Crystal  Symmetry  Method  Remark  Result  experimental value
Mg3WO6  R3  HSE06  -  calculated minimum direct band gap 5.01 eV; calculated band-gap energy (incl. SOC) 4.73 eV  -
K$_{3}$Ba$_{2}$TaO$_{6}$  C2/m, no. 12  HSE06  -  calculated minimum direct band gap 4.51 eV  -
RbNdS$_{2}$  P6$_{3}$mc, no. 186  r²SCAN  4f levels left out  calculated minimum direct band gap 3.16 eV  -
polar orthorhombic zirconium(IV) oxide  -  HSE06  -  calculated minimum direct band gap 5.63 eV  ZrO2 (monoclinic, P21/c): smallest direct gap = 5.3 eV (electron energy loss spectroscopy)
CaBi$_{2}$MgCdI$_{2}$Br$_{10}$  C2, no. 5  HSE06  -  calculated minimum direct band gap 3.67 eV  -
Al$_{2}$SnO$_{5}$  Cmcm, no. 63  HSE06  -  calculated minimum direct band gap 5.22 eV  -
CsScTeSe  P$\bar{3}$m1, no. 164  HSE06  -  calculated minimum direct band gap 1.78 eV; calculated band-gap energy (incl. SOC) 0.78 eV  -
NdZnSbO  P4/nmm, no. 129  HSE06  4f levels left out  calculated minimum direct band gap 0.83 eV  -
Rb$_{2}$CaZrO$_{4}$  Pbcm, no. 57  HSE06  -  calculated minimum direct band gap 5.44 eV  -
chalcopyrite ZnSnN2  I-42d  HSE06  -  calculated minimum direct band gap 1.19 eV; calculated band-gap energy (incl. SOC) 1.19 eV  -
CdIn$_{3}$GeN$_{5}$  P222$_{1}$, no. 17  HSE06  -  calculated minimum direct band gap 0.88 eV; calculated band-gap energy (incl. SOC) 0.87 eV  -
MnMoN$_{2}$  Pbcm, no. 57  HSE06  -  calculated minimum direct band gap 1.65 eV  -
galenobismutite (PbBi$_{2}$S$_{4}$)  -  HSE06  -  calculated minimum direct band gap 1.68 eV  -
Sr$_{17}$O$_{16}$(O$_{2}$)  P$\bar{6}$m2, no. 187  HSE06  -  calculated minimum direct band gap 3.38 eV  -
K$_{3}$Ta$_{3}$Si$_{2}$O$_{13}$  P$\bar{6}$2m, no. 189  HSE06  -  calculated minimum direct band gap 4.58 eV; ρ 5.48 g/cm^3; ΔE vs. competing phases 7 meV per atom  -
Na(NH3)I  P21/m  HSE06  -  calculated minimum direct band gap 4.61 eV  -
disodium zinc pyrophosphate  P4$_{2}$/mnm, no. 136  HSE06  -  calculated minimum direct band gap 6.11 eV  -
LiLaYTiO$_{5}$Cl  P4/nmm, no. 129  HSE06  -  calculated minimum direct band gap 3.35 eV  -
Ba$_{2}$Al(PO$_{4}$)$_{2}$(OH)  P2$_{1}$/m, no. 11  HSE06  -  calculated minimum direct band gap 7.13 eV  -
CaLaAlTiO6  Pc  HSE06  -  calculated minimum direct band gap 4.84 eV; calculated band-gap energy (incl. SOC) 4.78 eV  -
MgRu$_{3}$Os$_{3}$Al$_{2}$Si$_{7}$  P$\bar{1}$, no. 2  HSE06  -  calculated minimum direct band gap 0.88 eV; calculated band-gap energy (incl. SOC) 0.86 eV  -
Bi$_{3}$Ni$_{2}$CoO$_{8}$  Pmc2$_{1}$, no. 26  HSE06  -  calculated minimum direct band gap 2.60 eV; ρ 8.30 g/cm^3  -
Na$_{9}$Ag$_{3}$BiNb$_{3}$O$_{16}$  R3m, no. 160  r²SCANh  -  calculated minimum direct band gap 1.37 eV; ρ 5.20 g/cm^3; ΔE vs. competing phases 53 meV per atom  -
Ca$_{2}$Al$_{6}$O$_{11}$  P4$_{2}$/mnm, no. 136  HSE06  -  calculated minimum direct band gap 6.54 eV  -